formula & space group & system & functional & remark & result & experimental value \\
\hline
ScGaN$_2$ & R$\bar{3}$m & +1% isotropic strain within the (10$\bar{1}$0) plane & HSE03 & - & calculated minimum vertical band gap 3.629 eV & - \\
BC8 Si & - & - & PBE & - & volume per atom 18.5 Å³ per atom & volume 18.26 Å³/atom (diffraction) \\
Ge2Si3 & C2/m & - & Tersoff (force field) & - & lowest zone-centre optic mode frequency (negative when imaginary) 102.2 cm^-1 & - \\
Pb4SeTe3 & P3m1 & - & SCAN & - & harmonic mean of the directional hole effective masses 0.557 m_e & - \\
In2TeP & Imma & at 4 GPa & PBE+D3(BJ) & - & density of electronic states g(E) within roughly 0.2 eV on either side of the Fermi level 0.188 states/eV per atom & - \\
NiPtCo & P3m1 & - & SevenNet-0 (machine-learned potential) & not the ground state & Voigt–Reuss–Hill shear modulus 75.89 GPa; isotropic Young's modulus in the Voigt–Reuss–Hill (VRH) scheme 206.4 GPa; elastic stiffness constant C$_{11}$ 379.7 GPa; elastic stiffness constant C$_{12}$ 200.1 GPa; elastic stiffness constant C$_{13}$ 162.6 GPa; elastic stiffness constant C$_{33}$ 402.6 GPa & - \\
Cs$_2$PNO$_6$ & Pm & +1% isotropic strain within the (100) plane & PET-MAD-S 1.6 (machine-learned potential) & doubtful: it relaxed to a cell whose proportions differ from the given one's by over 8% & volume per atom 21.8 Å³ per atom & - \\
Rb$_3$Bi & Fm$\bar{3}$m & under an applied pressure of 2 GPa & LDA & - & CBM effective mass 0.09 m_e & - \\